Calculated properties

KTlCa2Br6 (R3) by DFT-HSE06 => onset of strong absorption (10 per μm) 5.484 eV, reflectance at 589 nm 7.946 %, refractive index at 589 nm 1.785, extinction coefficient at 589 nm 0.000, refractive index at 193 nm 2.147, extinction coefficient at 193 nm 0.791
K2PbCl4 (C2/m), (001)-plane biaxial strain: -1.6% by DFT-HSE06 => volume 32 Å³/atom
Y4CoNi3Ga8 (Cm) by HSEsol => density of states within about 0.4 eV of the Fermi level 0.399 states/eV per atom
Au2N2C2SO (Pm), at the lattice parameters of Ag2N2C2SO by r²SCAN+D3(BJ) => mean electron mass 0.75 m_e
MnC4N6 (P42/mnm) by DFT (LDA) (remark: not the ground state; doubtful) => hole mass (harmonic mean over directions) 6.380 m_e
CaPt2ZnGa (P4/nmm) by DFT-HSE06 => density of states within about 0.2 eV of the Fermi level 0.296 states/eV per atom
HgSb2SeSCl2 (Cm), +1% biaxial strain in the (100) plane by PET-OMat-S (machine-learned potential) (remark: doubtful: it relaxed to a cell whose proportions differ from the given one's by over 8%) => energy relative to the unstrained cell 0.509 meV/atom, mean in-plane stress, positive in tension 0.241 GPa
TaTiCoIn (P4mm) by DFT-PBEsol => energy of formation -0.2 eV/atom
Nb2AuAl3 (R-3m), at the lattice parameters of Nb2NiAl3 by MACE-MPA-0 (machine-learned potential) => shear modulus (Hill average) 116.7 GPa, Young's modulus (Hill average) 302.7 GPa, elastic constant C11 389.5 GPa, elastic constant C12 136.9 GPa, elastic constant C13 190.6 GPa, elastic constant C33 446.9 GPa
RhPd (I41/amd), +1% axial strain in the [001] direction by DFT-r2SCAN => lattice constant a 3.842 Å, lattice constant c 7.790 Å, density 12.09 g/cm³, mean distance to the nearest neighbour 2.717 Å, shortest distance from Pd to its first shell of neighbours 2.717 Å, longest distance from Pd to its first shell of neighbours 2.736 Å
WCr2PtC (P4/mmm), -0.5% biaxial strain in the (001) plane by AM05 => density of states within about 0.4 eV of the Fermi level 0.966 states/eV per atom, largest spin moment on one atom 0.991 μB
FeRuZn6 (Cmcm), sheared by +1.5% between the [010] and [001] axes by PBEsol+DMFT => largest lasting moment of a d shell in the paramagnet 1.846 μB, largest instantaneous moment of a d shell 2.152 μB
C15 NbCr2 by DFT-r2SCAN => volume 14 Å³/atom; vs experiment: volume 14.13 Å³/atom (diffraction)
ZrAgSn (Pnma) by PET-OMAD-S (machine-learned potential) => shear modulus (Hill average) 43.75 GPa, Young's modulus (Hill average) 115.5 GPa, Poisson's ratio (Hill average) 0.320, longitudinal speed of sound in a polycrystal 4.349 km/s, transverse speed of sound in a polycrystal 2.237 km/s, elastic Debye temperature 274.2 K
TiScBr6 (R-3) by PBEsol+SOC => net moment 0.1 μB/atom
C10H12P2 (P-1) by r²SCAN+D3(BJ) (remark: without LO-TO splitting) => top optical phonon 3182 cm-1
monoclinic BaBiO3 (C2/m), +3% axial strain in the [001] direction by MACE-MPA-0 (machine-learned potential) => volume 17 Å³/atom; vs experiment: unstrained BaBiO3 (C2/m): volume 16.51 Å³/atom (diffraction)
Ir3Cd7 (Im-3m), (111)-plane biaxial strain: -1.5% by OFR2 => calculated band gap 0.0 eV
SrCaPt6In4 (P6/mmm) by r²SCAN-L => volume 21 Å³/atom
Ga4Se3S (Cm), sheared by +0.75% between the [010] and [100] axes by r²SCAN+D3(BJ) => mean distance to the nearest neighbour 2.406 Å, shortest distance from S to its first shell of neighbours 2.344 Å, longest distance from S to its first shell of neighbours 2.360 Å
InAlO3 (Pm-3m) by DFT-PBEsol => volume 10 Å³/atom
TaNiAgAl (F-43m) by SevenNet-0 (machine-learned potential) => volume 15 Å³/atom
LiTiIrSn (F-43m) by DFT-PBEsol => mean electron mass 0.87 m_e
Te2Se (R3m), (0001)-plane biaxial strain: -1.2% by rMGGAC => calculated smallest direct gap 1.184 eV
Co5Al4Ge (P4/mmm), NM calculation by BEEF-vdW (remark: doubtful: it includes the strain energy of another functional's geometry) => energy relative to the ferromagnetic start 16.04 meV per Co atom
η-AuSn4 (Ccce), +2% axial strain in the [010] direction by WC => density of states within about 0.2 eV of the Fermi level 0.454 states/eV per atom
BaZrGeO5 (C2/c) by DFT-PBEsol (remark: doubtful) => hole mass (harmonic mean over directions) 1.508 m_e
KCdGeO3F (P-6m2) by vdW-DF => mean electron mass 0.31 m_e
V3NbFe2 (P4/mmm) by r²SCAN+rVV10 (remark: doubtful) => volume 14 Å³/atom
FePd5Sb (P4/mmm) by MACE-MPA-0 (machine-learned potential) => shear modulus (Hill average) 52.74 GPa, Young's modulus (Hill average) 140.2 GPa, elastic constant C11 183.9 GPa, elastic constant C12 100.8 GPa, elastic constant C13 120.0 GPa, elastic constant C33 180.0 GPa
RbTlSc2Te4 (P-6m2) by DFT-r2SCAN => bulk modulus 34 GPa
Rh2CoAl4 (P4/mmm) by r²SCAN-L => volume 14 Å³/atom